DFT results

crystal, space group, case, expt., theory, remark, result
Sn2Si3, "Imm2, No. 44", -, -, r²SCAN+rVV10, -, density of states within about 0.4 eV of the Fermi level 0.070 states/eV per atom
RuNO2F6, "Cmmm, No. 65", -, -, rVV10, doubtful, hole mass (harmonic mean over directions) 5.627 m_e
HfZr3Cl8, R3m, -, -, optB88-vdW, -, mean electron effective mass 0.72 m_e
elemental phosphorus, "R-3m, No. 166", -, "P (orthorhombic A17 black phosphorus, Cmce): highest zone-centre phonon = 467 cm⁻¹ (Raman)", rVV10, without LO-TO splitting, highest zone-center phonon frequency 577 cm-1
LaYGa2Zn2, "P-3m1, No. 164", -, -, hybrid DFT (HSE06), doubtful: it includes the strain energy of another functional's geometry, formation energy -0.64 eV/atom
ZrMnCoGe, F-43m, -1.5% biaxial strain in the (001) plane, -, hybrid DFT (HSE06), -, density 8.772 g/cm³; mean distance to the nearest neighbour 2.575 Å; shortest distance from Zr to its first shell of neighbours 2.575 Å; longest distance from Zr to its first shell of neighbours 2.575 Å; strain normal to the (001) plane 1.037 %
HfTi5C6, "P-3m1, No. 164", -, -, DFT (r2SCAN), -, phonon-limited resistivity at 300 K 13.7 μΩ cm
MgSnGe2O6, "R3, No. 146", -, -, DD-RSH-CAM, -, computed band gap 5.38 eV
Ag2CuSbSe4, I-42m, -, -, DFT (PBEsol), -, elastic constant C33 75.43 GPa; elastic constant C44 21.00 GPa; Poisson's ratio (Hill average) 0.393; longitudinal speed of sound in a polycrystal 3.618 km/s; transverse speed of sound in a polycrystal 1.522 km/s; elastic Debye temperature 175.3 K
Be2CdZnO4, "P3m1, No. 156", -, -, DFT (r2SCAN), doubtful, mean electronic relative permittivity 4.367; long-wavelength refractive index (mean over directions) 2.090
Co4Zn, "I4/m, No. 87", -, -, DFT (PBEsol), without LO-TO splitting, highest zone-center phonon frequency 273 cm-1
BeMg3S4, "I-42m, No. 121", -, -, DFT-LDA, doubtful: it includes the strain energy of another functional's geometry, formation energy -1.40 eV/atom
PtPd3Mn4, I4/mmm, -3.6% uniaxial strain along [100], -, DFT (PBEsol), -, "density of states within about 0.4 eV of the Fermi level 0.610 states/eV per atom; highest zone-centre vibration of the computed cell 248.8 cm⁻¹; largest spin moment on one atom 3.595 μB; uniaxial stress, positive in tension -5.107 GPa"
In3PSb2, "P3m1, No. 156", -, -, rev-vdW-DF2, -, volume 32.4 Å³/atom
RbLiSnCl6, P312, -, -, DD-r²SCANH, -, computed band gap 6.71 eV
Ti5Ta, P-62m, -, -, DFT-LDA, -, density of states within about 0.2 eV of the Fermi level 1.483 states/eV per atom
BaCaS2, "R-3m, No. 166", -, -, PBEsol on HSE06 bands + SOC, -, electron mobility at 300 K (mean over directions) 49.22 cm²/(V s); electron mobility at 300 K (in the basal plane) 49.43 cm²/(V s); electron mobility at 300 K (along c) 48.81 cm²/(V s)
ZnScAsSe, R3m, -, -, optB88-vdW, -, volume 26.1 Å³/atom
Zr4RuCu, "Cmmm, No. 65", (100)-plane biaxial strain: -0.5%, -, HISS, -, "density of states within about 0.2 eV of the Fermi level 0.488 states/eV per atom; energy relative to the unstrained cell 0.677 meV/atom; mean in-plane stress, positive in tension -1.117 GPa"
Hg3ZnSTe3, "R3m, No. 160", -, -, PET-OMAD-S (machine-learned potential), -, formation energy -0.21 eV/atom
ScSnIO6, "P312, No. 149", (0001)-plane biaxial strain: -1.2%, -, DFT (r2SCAN), -, "energy relative to the unstrained cell 3.134 meV/atom; mean in-plane stress, positive in tension -2.956 GPa"
CsNaCl2, "P4/nmm, No. 129", -, -, rSCAN, -, computed smallest direct gap 5.412 eV
ilmenite sodium metaniobate, -, (0001)-plane biaxial strain: +1%, "unstrained NaNbO3 (perovskite, Pbcm): band gap = 3.3 eV", DFT (PBEsol), -, computed band gap 4.06 eV
Ag2SnPbBr6, Cm, -, -, DFT (r2SCAN), -, hole mass (harmonic mean over directions) 0.962 m_e; highest zone-centre vibration of the computed cell 155.4 cm⁻¹
Al3PSb2, "I-4m2, No. 119", -, -, hybrid DFT (HSE06), -, computed band gap 1.47 eV
ScGe2, Cmcm, -, -, HSE12s, -, volume 18.3 Å³/atom
Zr2InAl, I-4m2, -, -, RPA@r²SCAN, -, formation energy -0.38 eV/atom
BaSrTe2, "R-3m, No. 166", -, -, hybrid DFT (HSE06), -, lowest optical phonon at the zone centre (negative if imaginary) 77.68 cm⁻¹
ScSnTe, "P4/nmm, No. 129", (001)-plane biaxial strain: +1%, -, SevenNet-0 (machine-learned potential), -, "energy relative to the unstrained cell 1.663 meV/atom; mean in-plane stress, positive in tension 1.027 GPa"
Si4GeSn3, "R3, No. 146", -, -, BLYP, -, computed band gap 0.00 eV
TiNb2GaC3, "R3m, No. 160", -, -, hybrid DFT (HSE06), -, density of states within about 0.2 eV of the Fermi level 0.592 states/eV per atom
CdAg2TiS4, I-4, -, -, OFR2, -, mean electron effective mass 0.79 m_e